r2SCAN gives a (10-10)-oriented C40 tantalum disilicide surface (top layer a half layer of Ta, then 2 Si) a work function of 4.02 eV. Experiment gives TaSi2 (P6422) a work function of 4.75 eV.
r2SCAN predicts that the (001) facet of tetragonal PdSe (palladium monoselenide) [P42/m] (top layer Pd, then 2 Se) has a work function of 5.36 eV.
HSE06 gives a random solid solution of Al0.511Ga0.489Sb [F-43m] a calculated band gap including spin-orbit coupling of 1.21 eV, a calculated direct band gap of 1.49 eV and a calculated bandgap bowing coefficient b of 0.35 eV.
r2SCAN gives a (001)-oriented monoclinic Ti2V2C3 surface [C2/m] (top layer V, then C) a tensile surface stress τ averaged over in-plane directions of 1.6 N/m.
r²SCAN+rVV10 predicts that monoclinic GaTe (gallium(II) telluride) [C2/m] has an energy above the convex hull of 88 meV/atom, an E_coh of 3.10 eV per atom, a crystallographic density D_x of 5.10 g/cm³ and a ΔE_f with SOC of -0.321 eV per atom. In experiments on GaTe (monoclinic, C2/m), the density is 5.44 g/cm³.
r²SCAN+rVV10 with HSE06 band edges predicts that Se vacancy in orthorhombic Sb2Se3 [Pnma] (site 4c at 0.24 0.25 0.23, in the growth that favours it most) (remark: further charges may be stable; The perfect crystal gains by a distortion that a defect or a carrier set off in another calculation, so it is probably unstable at 0 K, and these numbers are for the undistorted form; From another starting structure this defect rearranged the whole cell, so a lower form exists, its energies are upper limits, and its levels may be wrong) has an E_form (E_F at midgap) of 0.38 eV.
r²SCAN+rVV10 gives monoclinic C4H6DyFO6 [C2/m] a volume per atom of 9.3 Å³ per atom. Experiment gives C4H6DyFO6 (C2/m) a volume of 9.98 Å³/atom (293 K, diffraction).
HSE06 gives a Ti_Ta center in monoclinic lanthanum orthotantalate a (2+/+) charge transition level above the VBM of 0.72 eV, a (2+/+) charge transition level below the CBM of 4.31 eV, a (+/−) charge transition level above the VBM of 1.30 eV, a (+/−) charge transition level below the CBM of 3.73 eV, a (−/2−) charge transition level above the VBM of 4.42 eV and a (−/2−) charge transition level below the CBM of 0.61 eV.
r2SCAN predicts that a (001)-oriented orthorhombic BaCuSn2 surface [Cmcm] (top layer BaCuSn2, then BaCuSn2) has a displacement of surface barium atoms away from the middle of the slab of 0.18 angstrom and a displacement of surface copper atoms away from the middle of the slab of -0.25 angstrom.
r2SCAN predicts that a (201)-oriented orthorhombic CuSbSe surface [Pnma] (top layer Cu, then Sb) has a surface energy of 0.36 J m⁻².
r²SCAN with HSE06 band edges predicts that a F_S center in enargite-type copper(I) tetrathiophosphate (Wyckoff position 4b at (0.24, 0.67, 0.62), most favourable chemical potential limit for the defect) has an E_form at the VBM (q = -1) of 2.52 eV.
r2SCAN predicts that the dilute limit of V doping in tetragonal NbAs (niobium monoarsenide) [I41md] (remark: it replaces Nb) has a heat of solution ΔH_sol at the solubility limit of 0.48 eV and a relaxation volume ΔV_rel of -4.6 Å³ per solute atom.
HSE06 predicts that Fe migration by the interstitial mechanism in SiO2 (α-quartz, charge +1, unpaired electrons: 3) (remark: this method missed its lab check) has a [0 0 1] migration barrier of 0.13 eV.
r²SCAN+rVV10 predicts that the (100) facet of monoclinic Bi2O2Se (bismuth oxyselenide) [C2/c] (top layer Bi, then O) has a displacement of surface bismuth atoms away from the middle of the slab of -0.07 angstrom.
r2SCAN gives a (100)-oriented olivine-type LiScSiO4 surface (top layer Sc, then 2 O, from the bulk band edges) an ionization potential of 4.86 eV.
HSE06 gives the (N_O–F_O) defect complex in cubic MgO (magnesia) [Fm-3m] (remark: shallow levels aren't counted) a minimum stable charge of 0 e.